ScTaO4 [Pnc2], La substituting for Sc, 1 in 4 by r²SCAN+D3(BJ)-ATM -> substitution energy 0.85 eV
Ni₃FeSi₂ [Amm2] by PBEsol -> formation energy -0.42 eV/atom
TiSSe [P6₃mc], 2D sheet, 3 monolayers by r²SCAN (remark: doubtful) -> ionization potential 6.39 eV
RbAsF6 [R-3], (11-20) surface, 3.8 Å film by LDA (remark: doubtful: it includes the strain energy of another functional's geometry) -> surface energy 0.33 J/m2
beta-MoSi2 [P6222], (0001) surface, 13.1 Å film by PBEsol -> surface energy 2.29 J/m2
VOCl [Pmmn], 2D sheet, 1 layer thick by r²SCAN+D3(BJ) -> mean distance to the nearest neighbour 2.099 Å, height between the outermost atoms 5.241 Å, lattice constant a 3.317 Å, lattice constant b 3.750 Å
BiPO₄ [Cmcm], (100) slab, 10.5 Å thick film by PBEsol -> ionization potential 7.42 eV
MoTi [Pm3̄m], Zr at the Ti position (Zr_Ti), site fraction 1/16 by TPSS -> density of states within about 0.4 eV of the Fermi level 1.506 states/eV per atom
Pt₂GeSi [Pmma] by PBE -> volume 15.6 Å³/atom
PtCs₂C₂ [P3̄m1] by HSE06@PBE -> theoretical smallest direct gap 2.073 eV
Hg, film, in (001) orientation,, around 8 angstroms thick, outermost mercury swapped out for lithium by PBE -> density of states within about 0.2 eV of the Fermi level 0.512 states/eV per atom
PtCs₂F₆ [Fm3̄m] by r²SCAN -> lattice constant a 9.033 Å, density 5.181 g/cm³, mean distance to the nearest neighbour 2.228 Å, mean distance from F to its nearest neighbour 1.948 Å [measured: a = 9.055 Å (X-ray powder diffraction)]
HfCs₂Cl₆ [Fm3̄m], (110) slab, 10.9 Å thick film by r²SCAN -> ionization potential 7.49 eV
YInGa2Al2N6 [P1] by PBEsol -> bulk modulus 169 GPa
Ga2PSb [P3m1], (11-20) surface, 8.3 Å film by PET-OMAD-S (machine-learned potential) -> surface energy 0.47 J/m2
Al₂YN₃ [P3̄m1], Zr at the Al position (Zr_Al), site fraction 1/8 by WC -> theoretical widest gap near the Fermi level 0.425 eV, theoretical gap between filled and empty levels 0.000 eV
WSeTe [Pm], sheet, 1 layer by PBE+D3(BJ) -> formation energy -0.19 eV/atom
In₄CdMgO₈ [F4̄3m], H at the O position (H_O) (next to 1 Cd and 3 In), dopant: H, 6.25% by PBEsol -> lattice constant a 9.117 Å, mean distance from the doped site to its 4 nearest neighbours 2.247 Å, change in volume per atom 0.923 %
Si₅C₃, 2D sheet by LDA (remark: doubtful: the cell and its end members may not have kept one structure) -> energy of mixing from C and Si as such sheets 254.2 meV/atom
HgMgSeTe [R3m], (112̄0) slab, 4.4 Å thick film by r²SCAN -> mean distance to the nearest neighbour 2.595 Å, distance between the film's outermost nuclei 3.095 Å, shortest distance between two atoms 2.491 Å
AlSc₅N₆ [C2/m], (100) slab, 13.4 Å thick film by PW91 -> electron affinity 3.26 eV
h-Al₂Ti by PBE -> lattice constant a 3.933 Å, lattice constant b 12.15 Å, lattice constant c 4.006 Å [measured: a = 3.959, b = 12.094 Å (diffraction, on the paper's own axes)]
vacancy-ordered double perovskite Cs₂TeBr₆ by SCAN -> volume 36.9 Å³/atom [measured: volume = 35.85 Å³/atom (diffraction)]
CrTi₃N₄ [C2/m], (010) slab, 4.4 Å thick film by optB88-vdW -> density of states within about 0.2 eV of the Fermi level 0.568 states/eV per atom, spin polarisation near the Fermi level 9.64 %, largest spin moment on one atom 1.624 μB
alpha-SnSe, 2D sheet, 3 monolayers by LDA -> electron affinity 4.00 eV [measured: SnSe (orthorhombic (GeS-type, Pnma)): electron affinity = 4.03 eV ((100) face, photoemission plus optical absorption)]
NaHS [P2₁/m], (001) slab, 11.6 Å thick film by HSE06 -> theoretical band gap 4.31 eV
GaIn₂P₃ [Imm2], (100) slab, 4.0 Å thick film by HSE06@PBE -> electron affinity 3.40 eV
In₂SbBi [P4mm], 2D sheet, 1 layer thick by PBEsol+D3 (remark: doubtful) -> density of states within about 0.2 eV of the Fermi level 0.346 states/eV per atom
wurtzite CdSe [P6₃mc], (101̄0) slab, 15.2 Å thick film by r²SCAN -> electron affinity 4.51 eV [measured: CdSe (P63mc): electron affinity = 4.95 eV (approximate value)]
VWS₂Se₂ [P3m1], N at the S position (N_S) (next to 3 W), site fraction 1/8 by r²SCAN+D3(BJ) -> substitution energy 1.64 eV
LiNa₅Cl₄Br₂ [C2] by r²SCAN+D3(BJ) (remark: doubtful: it includes the strain energy of another functional's geometry) -> energy of mixing from Li3Cl2Br and Na3Cl2Br in the Immm structure 10.60 meV/atom
TiHf₄S₁₀ [P1̄], neutral S vacancy (V_S) (site 2 of 5), supercell size: 30 atoms by PBE+D3(BJ) -> mean outward shift of the defect site's first shell of neighbours 0.292 Å, largest shift of a host atom 0.347 Å